First-principles data

r2SCAN meta-GGA predicts that TaPd7 (C2/m) has an average DOS within approximately ±0.2 eV of the Fermi level of 0.590 states/eV per atom.

DFT (PBEsol) predicts that Y3PdZn2 (P4/mmm) (-1.2% [001] uniaxial strain) has an average DOS within approximately ±0.2 eV of the Fermi level of 0.676 states/eV per atom, a strain energy E_s of 0.832 meV per atom and a σ_uniaxial (tensile > 0) of -0.839 GPa.

PBEsol+D3(BJ) predicts that Cu2HgPbS2Se2 (Fmm2) has an average DOS within approximately ±0.2 eV of the Fermi level of 0.278 states/eV per atom.

r2SCAN-L predicts that YPdAu4 (F-43m) has an average DOS within approximately ±0.2 eV of the Fermi level of 0.577 states/eV per atom.

DFT-LDA gives Ca5PdAg4 (P4/mmm) (+0.5% uniaxial strain along [100]) an average DOS within approximately ±0.2 eV of the Fermi level of 0.586 states/eV per atom, a strain energy E_s of 0.129 meV per atom and a σ_uniaxial (tensile > 0) of 0.216 GPa.

In the lab, unstrained MnCo2Sn (L2_1, Fm-3m) shows an ordered moment of 4 μB (for Mn). BLYP gives Heusler MnCo2Sn (under biaxial strain of +1% in the (111) plane) an average DOS within approximately ±0.2 eV of the Fermi level of 0.314 states/eV per atom, an average Fermi velocity of 5.581 10⁵ m/s, a spin polarisation near the Fermi level of 83.42 % and a maximum atom-resolved spin moment of 3.123 μB.

DFT (PBEsol) predicts that Pr2CoCrO6 (R-3) has an average DOS within approximately ±0.2 eV of the Fermi level of 1.689 states/eV per atom, a spin polarisation near the Fermi level of 99.68 % and a maximum atom-resolved spin moment of 2.088 μB.

HSE06 hybrid DFT predicts that NbW5Mo (Fmm2) (-1% biaxial strain in the (010) plane) has an average DOS within approximately ±0.2 eV of the Fermi level of 0.320 states/eV per atom.

When MnGa4 (Im-3m) is measured, the ordered moment is 0.8 μB (cubic PtHg4 type, for Mn, 1.5 K, neutron powder diffraction). DFT (PBEsol) gives MnGa4 (Im-3m) (remark: not the ground state) an average DOS within approximately ±0.2 eV of the Fermi level of 0.445 states/eV per atom, a spin polarisation near the Fermi level of 45.06 % and a maximum atom-resolved spin moment of 0.576 μB.

OFR2 gives Fe5Si (P-62m) (under biaxial strain of +0.5% in the (0001) plane) an average DOS within approximately ±0.2 eV of the Fermi level of 1.121 states/eV per atom, a spin polarisation near the Fermi level of 31.54 %, a maximum atom-resolved spin moment of 1.220 μB, a strain energy E_s of 0.870 meV per atom and an average in-plane stress (tensile positive) of 2.797 GPa.

r2SCAN+D3(BJ)-ATM gives Mg2CdY3Cu3 (Amm2) (under biaxial strain of -1.5% in the (001) plane) an average DOS within approximately ±0.2 eV of the Fermi level of 0.736 states/eV per atom, a strain energy E_s of 3.425 meV per atom and an average in-plane stress (tensile positive) of -1.710 GPa.

DFT (PBEsol) predicts that HfTa2CrC4 (C2/m) has an average DOS within approximately ±0.2 eV of the Fermi level of 0.311 states/eV per atom, a spin polarisation near the Fermi level of 2.15 % and a maximum atom-resolved spin moment of 1.826 μB.

MGGAC gives CrCoPt2 (P4/mmm) (under biaxial strain of +1.5% in the (001) plane) an average DOS within approximately ±0.2 eV of the Fermi level of 1.013 states/eV per atom, a spin polarisation near the Fermi level of -22.22 % and a maximum atom-resolved spin moment of 3.061 μB.

HSE06 hybrid DFT gives EuZnIn (Imm2) an average DOS within approximately ±0.2 eV of the Fermi level of 0.297 states/eV per atom, a spin polarisation near the Fermi level of 29.84 % and a maximum atom-resolved spin moment of 7.040 μB.

HSE06 hybrid DFT gives Sb3S2 (I4/mmm) an average DOS within approximately ±0.2 eV of the Fermi level of 0.399 states/eV per atom.

DFT (PBEsol) predicts that SrCaCu2As2 (P-3m1) (+1.5% uniaxial strain along [0001], other dimensions held) has an average DOS within approximately ±0.2 eV of the Fermi level of 0.135 states/eV per atom, a strain energy E_s of 0.828 meV per atom and a σ_uniaxial (tensile > 0) of 1.252 GPa.

mBEEF gives CdAl2HfO6 (P-6m2) (in the unit cell of CdGa2HfO6) an average DOS within approximately ±0.2 eV of the Fermi level of 0.086 states/eV per atom.

DFT-LDA predicts that VTe3 (Cmcm) (under an applied pressure of 0.5 GPa) has an average DOS within approximately ±0.2 eV of the Fermi level of 0.505 states/eV per atom.

DFT (PBEsol) predicts that RuCo2CuAl4 (I4/mmm) (under biaxial strain of +0.75% in the (001) plane) has an average DOS within approximately ±0.2 eV of the Fermi level of 0.425 states/eV per atom, a strain energy E_s of 0.931 meV per atom and an average in-plane stress (tensile positive) of 1.574 GPa.

DFT-LDA gives TaS2 (R-3m) (-1% [0001] uniaxial strain) an average DOS within approximately ±0.2 eV of the Fermi level of 0.542 states/eV per atom.

SCAN+rVV10 gives YbNiIn5 (P4/mmm) an average DOS within approximately ±0.2 eV of the Fermi level of 0.325 states/eV per atom.

HSE06 hybrid DFT gives SrLaRu2Pb2 (P4mm) (remark: doubtful: the average over energy may be far from the value at the Fermi level itself, and can even change the other way) an average DOS within approximately ±0.2 eV of the Fermi level of 0.601 states/eV per atom.

TM gives Hf3AuCu2Zn3 (P-62m) an average DOS within approximately ±0.2 eV of the Fermi level of 0.629 states/eV per atom.

r2SCAN meta-GGA gives GeNbF6 (Fm-3m) (remark: doubtful: the average over energy may be far from the value at the Fermi level itself, and can even change the other way) an average DOS within approximately ±0.2 eV of the Fermi level of 1.809 states/eV per atom.